{"formula": "SrBi2O4", "sg": "C2/m", "case": "-1% uniaxial strain along [001]", "xc": "PET-MAD-S 1.6+D3(BJ) (machine-learned potential)", "minimum optical phonon frequency ω_min at the Γ point (imaginary modes negative) [cm^-1]": 36.06}
{"formula": "Ge1 K1 P1", "sg": "R3m", "xc": "DFT-PBEsol", "C13 [GPa]": 15.58, "C33 [GPa]": 72.35, "C44 [GPa]": 21.86, "Poisson's ratio (Hill)": 0.221, "vL (polycrystal) [km s⁻¹]": 4.860, "shear sound speed (polycrystalline) [km s⁻¹]": 2.909}
{"formula": "Sr2Ca2Mg2AsP3", "sg": "Cm", "xc": "DFT-HSE06", "calculated band gap Eg [eV]": 1.75}
{"formula": "InAl2AsBi2", "sg": "P3m1", "xc": "DFT (LDA)", "C33 [GPa]": 95.00, "C44 [GPa]": 21.81, "Poisson's ratio (Hill)": 0.297, "vL (polycrystal) [km s⁻¹]": 3.609, "shear sound speed (polycrystalline) [km s⁻¹]": 1.941, "θD^el [K]": 208.4}
{"formula": "MgCd2HgSe4", "sg": "I-42m", "xc": "DFT (LDA)", "directional harmonic mean hole mass ⟨1/mh*⟩⁻¹ [m_0]": 0.168}
{"formula": "Ag1 Bi3 Se6", "sg": "P-1", "xc": "DFT-HSE06", "mean atomic volume [A^3/atom]": 28.0}
{"formula": "Ni1 O6 Se1 Sr1", "sg": "P312", "xc": "PBEsol+DMFT", "highest long-lived on-site d-electron moment in the paramagnetic (PM) phase [μ_B]": 0.000, "largest instantaneous d-electron local moment [μ_B]": 1.177}
{"formula": "P1 S2 Sc1 Se2", "sg": "C2", "xc": "DFT-r2SCAN", "minimum optical phonon frequency ω_min at the Γ point (imaginary modes negative) [cm^-1]": 62.72}
{"formula": "ordered In0.2Ga0.4Al0.4P", "sg": "Imm2", "xc": "GFN1-xTB (tight binding)", "remark": "without LO-TO splitting", "maximum zone-center phonon frequency (no LO-TO splitting) [cm^-1]": 395}
{"formula": "B1 Ga1 N1 Sb1", "sg": "Cm", "xc": "DFT-PBEsol", "mean atomic volume [A^3/atom]": 14.9}
{"formula": "cesium hexachlorotitanate", "sg": "P-3m1", "xc": "r2SCAN+SOC", "formation energy from the elements [eV/atom]": -2.15, "measured": "Cs2TiCl6 (Fm-3m): formation enthalpy = -1797 kJ/mol"}
{"formula": "MgGaAl", "sg": "I4mm", "xc": "rev-vdW-DF2", "mean atomic volume [A^3/atom]": 18.6}
{"formula": "Se2 Sn1 Te2 Zn3", "sg": "R3m", "xc": "r2SCAN+rVV10", "ρ_calc [g/cm³]": 5.481, "nearest-neighbor distance averaged over all atoms [angstrom]": 2.568, "cell parameter a [angstrom]": 4.111, "c [angstrom]": 45.21, "avg. 1NN shell distance (Zn site) [angstrom]": 2.800}
{"formula": "ordered LuZnAl2Si0.5Ge0.5", "sg": "Amm2", "xc": "DFT-HSE06", "average DOS within approximately ±0.2 eV of the Fermi level [states/eV per atom]": 0.429}
{"formula": "Hf2 Se4 Te2 V1", "sg": "P3m1", "case": "constrained to the Hf2SnSe4Te2 lattice", "xc": "rVV10", "nearest-neighbor distance averaged over all atoms [angstrom]": 2.723, "mean bond length between the V site and its 6 nearest neighbours [angstrom]": 2.708}
{"formula": "As1 Br6 Li2 Tl1", "sg": "R-3", "case": "constrained to the Li2TlSbBr6 lattice", "xc": "DFT-r2SCAN", "minimum optical phonon frequency ω_min at the Γ point (imaginary modes negative) [cm^-1]": 20.68}
{"formula": "ordered Ta0.5Nb0.5N", "sg": "Amm2", "xc": "PET-OMat-S (machine-learned potential)", "bulk modulus B [GPa]": 338}
{"formula": "RbMgH2F", "sg": "P4/mmm", "xc": "r2SCAN+D4", "mean atomic volume [A^3/atom]": 13.5}
{"formula": "Ag4 Pd1 Sr1", "sg": "P-6m2", "xc": "DFT-r2SCAN", "average DOS within approximately ±0.2 eV of the Fermi level [states/eV per atom]": 0.274, "Drude plasma energy ħω_p averaged over directions [eV]": 5.558, "in-plane Drude plasma frequency [eV]": 5.267, "intraband plasma energy for polarisation parallel to the c axis [eV]": 6.098, "ρ0λ averaged over transport directions [10⁻¹⁶ Ω m²]": 15.19, "in-plane ρλ product [10⁻¹⁶ Ω m²]": 16.84}
{"formula": "full-Heusler HfCo2Ga", "case": "-3% [111] uniaxial strain", "xc": "DFT-PBEsol", "magnetic moment [μ_B/atom]": 0.24, "measured": "unstrained HfCo2Ga (Fm-3m): saturation moment per atom = 0.15 μB"}
{"formula": "La1 Mg2 Si2", "sg": "P4/mmm", "xc": "DFT (LDA)", "calculated band gap Eg [eV]": 0.00}
{"formula": "ordered AgBTe0.5SSe0.5", "sg": "C2", "case": "under biaxial strain of +3.6% in the (001) plane", "xc": "DFT-r2SCAN", "remark": "without LO-TO splitting", "maximum zone-center phonon frequency (no LO-TO splitting) [cm^-1]": 622}
{"formula": "ilmenite-type zinc metatitanate", "sg": "R-3", "xc": "r2SCAN+rVV10", "calculated lowest direct band-gap energy E_dir [eV]": 3.499, "measured": "band gap = 3.1 eV"}
{"formula": "Au1 Rh1", "sg": "P-6m2", "xc": "HISS", "mean atomic volume [A^3/atom]": 16.2}
{"formula": "ordered Ba0.5Sr0.5NbO3", "sg": "Fm-3m", "case": "at p = 5 GPa", "xc": "DFT-r2SCAN", "remark": "without LO-TO splitting", "maximum zone-center phonon frequency (no LO-TO splitting) [cm^-1]": 755}
{"formula": "Cu1 Pt2 Zn1", "sg": "I4/mmm", "xc": "OFR2", "remark": "doubtful: it includes the strain energy of another functional's geometry", "formation energy from the elements [eV/atom]": -0.38}
{"formula": "Ag1 Cu4 Ti1", "sg": "F-43m", "xc": "DFT-HSE06", "bulk modulus B [GPa]": 133}
{"formula": "Cr3 Mo1 V6", "sg": "Amm2", "xc": "DFT-r2SCAN", "ρ_calc [g/cm³]": 7.226, "nearest-neighbor distance averaged over all atoms [angstrom]": 2.521, "cell parameter a [angstrom]": 4.167, "b-axis lattice constant [angstrom]": 4.175, "c [angstrom]": 14.73, "mean interatomic distance between chromium and its 8 nearest neighbouring atoms [angstrom]": 2.534}
{"formula": "copper germanium sulfide", "sg": "P31m", "xc": "vdW-DF", "average DOS within approximately ±0.4 eV of the Fermi level [states/eV per atom]": 0.392}
{"formula": "BeZnSeTe", "sg": "Pmm2", "case": "+0.5% uniaxial strain along [001]", "xc": "rMS-RPBEl", "mean atomic volume [A^3/atom]": 23.1}
{"formula": "ordered In0.5Ga0.5P0.5Sb0.5", "sg": "Pmm2", "case": "under biaxial strain of +2% in the (100) plane", "xc": "MS0", "strain energy per atom [meV/atom]": 8.594, "half-trace of the in-plane stress tensor (compression negative) [GPa]": 2.485}
{"formula": "ordered Mo0.5W1.5Ta", "sg": "Cmm2", "xc": "optPBE-vdW", "mean atomic volume [A^3/atom]": 16.8}